Task: estimate the DFT (PBEsol) result for Cr3Hf2Ta3C8 (P2/m).
Answer: average volume per atom 10.3 A^3/atom

Q: What does DFT (PBEsol) give for Ta7Co (Pm-3)?
A: The average volume per atom is 17.0 A^3/atom.

Q: What does DFT (PBEsol) give for V3Pt5 (Cmmm)?
A: The average volume per atom is 14.1 A^3/atom.

Q: What does DFT (r2SCAN) give for orthorhombic calcium zirconate (Pnma)?
A: The average volume per atom is 13.0 A^3/atom.
As measured, it has a volume of 12.87 Å³/atom (diffraction).

Q: What does HSE06+D3 give for C4H8I4Sn (P-421c)?
A: The average volume per atom is 19.6 A^3/atom.
When it is measured, the volume is 19.25 Å³/atom (298 K, diffraction).

Task: estimate the AM05 result for MoPt3 (Pm-3m).
Answer: average volume per atom 14.9 A^3/atom

Task: estimate the hybrid DFT (HSE06) result for Dy2O2Se (P-3m1).
Answer: average volume per atom 17.4 A^3/atom

Q: What does DFT (PBEsol) give for Zr3Ga4 (Immm)?
A: The average volume per atom is 18.2 A^3/atom.

Q: What does N12 give for Sn3Pb3S2Te4 (Pm) (+1% uniaxial strain parallel to [100])?
A: The average volume per atom is 30.9 A^3/atom.

Q: What does PET-OMat-S (machine-learned potential) give for Ta5WCr4 (P4/mmm) (at a pressure of 3 GPa)?
A: The average volume per atom is 15.1 A^3/atom.

Q: What does PET-MAD-S 1.6 (machine-learned potential) give for InPbGaF6 (P312)?
A: The average volume per atom is 18.5 A^3/atom.

Q: What does DFT (r2SCAN) give for VNb6Au (Amm2)?
A: The average volume per atom is 17.3 A^3/atom.

Q: What does SevenNet-l3i5 (machine-learned potential) give for Pd3Ni3GeSi5 (P4mm) (-2.4% uniaxial strain parallel to [110]) (remark: doubtful: it relaxed to a cell whose proportions differ from the given one's by over 8%)?
A: The average volume per atom is 13.0 A^3/atom.

Task: estimate the SevenNet-l3i5 (machine-learned potential) result for AgCu3Al3 (R3m).
Answer: average volume per atom 14.3 A^3/atom

Task: estimate the DFT (PBEsol) result for SrLa3Mg4 (I4/mmm).
Answer: average volume per atom 31.0 A^3/atom

Task: estimate the DFT (PBEsol) result for Ti3C2Si MAX phase (+3% isotropic strain within the (10-10) plane).
Answer: average volume per atom 12.3 A^3/atom
In experiments on unstrained Ti3C2Si (P63/mmc), the volume is 11.89 Å³/atom (diffraction).